Calculated properties

vdW-DF-C09 run on bismuth chromite [R3c] (remark: not the ground state) finished: net magnetization = 0.60 μB per atom; vs measured: BiCrO3 (C2/c): saturation moment per atom 0.01 μB (in a saturating field, approximate weak net moment of antiferromagnet, below 120 K)
GGA-PBEsol run on Np2Te5 [P42/nmc] (remark: doubtful: the k-mesh, or the interpolation on it, may be too coarse) finished: net magnetization = 0.92 μB per atom
SOGGA run on Mn₂CoNi₃ [Cmmm] finished: net magnetization = 1.35 μB per atom
HSE run on KNp2Te6 [Immm] finished: net magnetization = 0.67 μB per atom
BEEF-vdW run on Rh5Co [P-3m1], -0.5% biaxial strain in the (0001) plane finished: net magnetization = 0.33 μB per atom
HSE run on Fe6Cu3PdIr2 [P4/mmm] finished: net magnetization = 1.63 μB per atom
r²SCAN run on MgMn2HfO6 [R3] finished: net magnetization = 0.80 μB per atom
MS1 run on Co2Pt4AuCu [P4mm] finished: net magnetization = 0.62 μB per atom
HSE03 run on Eu₃ScPt₄ [P4/mmm] finished: net magnetization = 2.65 μB per atom
GGA-PBEsol run on Ti3In2 [R-3m] finished: net magnetization = 0.25 μB per atom
GGA-PBEsol run on PdPt₂Ni₄ [C2/m] finished: net magnetization = 0.50 μB per atom
GGA-PBEsol run on Ru6CoNi [Pm-3] (remark: doubtful) finished: net magnetization = 0.08 μB per atom
HSE run on MnPtS₄ [C2/m] finished: net magnetization = 0.50 μB per atom
WC run on Pd₆NiAg [P4/mmm] (remark: doubtful) finished: net magnetization = 0.17 μB per atom
r²SCAN run on FeIr₂ [P-3m1], moments aligned ↑↑↓ (remark: doubtful: the run may have ended in a false, metastable or unconverged electronic or spin state) finished: net magnetization = 0.00 μB per atom
DFT-LDA run on TaMnIr6 [P4/mmm], spins up-up-down finished: net magnetization = 0.11 μB per atom
r²SCAN run on MgNiAg₄Si₂S₈ [Amm2] finished: net magnetization = 0.12 μB per atom
BEEF-vdW run on Sr₂CoB₂O₆ [C2/m], (001)-plane biaxial strain: -1.5% finished: net magnetization = 0.27 μB per atom
DFT-LDA run on Co2NiGa [P4/mmm] finished: net magnetization = 0.66 μB per atom
r²SCAN run on Mo₃Co₃Pt₂ [Pmm2] finished: net magnetization = 0.69 μB per atom
GGA-PBEsol run on Fe₃In₂B₂ [Cmmm], ferromagnetically ordered finished: net magnetization = 0.58 μB per atom
HSE run on FeRu₅Sn₆ [C2/m] finished: net magnetization = 0.52 μB per atom
GGA-PBEsol run on RbCrSe₂ [R-3m], 90° spin spiral finished: net magnetization = 0.00 μB per atom
GGA-PBEsol run on Mn₂Ge [P6₃/mmc], -1% uniaxial deformation along [0001] finished: net magnetization = 1.37 μB per atom
r²SCAN run on Ti₂W₂AgCu₅ [P4mm] finished: net magnetization = 0.06 μB per atom
DFT-LDA run on NbCo₅PtAl [Amm2] finished: net magnetization = 0.52 μB per atom
WC run on VMnFeGa [F-43m], +3.6% uniaxial deformation along [111] finished: net magnetization = 0.24 μB per atom; vs measured: unstrained VMnFeGa (alloy, disordered L2_1-type Heusler, Fe/Mn mixed 50:50, Fm-3m): saturation moment per atom 0.23 μB (5 K, isothermal magnetization)
r²SCAN run on UFe₂Ge₂ [I4/mmm] (remark: doubtful) finished: net magnetization = 0.48 μB per atom
r²SCAN run on Co₆NiPd [Pm], Pm-ordered, unlike-pair fraction 67% finished: net magnetization = 1.50 μB per atom
optB88-vdW run on LaFe₂Zn₂C [P4/mmm], fixed LaRu₂Zn₂C cell finished: net magnetization = 0.55 μB per atom
PBEsol+SOC run on LaCeCu₂Si₂ [P-6m2] finished: net magnetization = 0.12 μB per atom
r²SCAN run on Co₄Ag₃ [R-3m], -1.5% uniaxial deformation along [11-20] finished: net magnetization = 1.06 μB per atom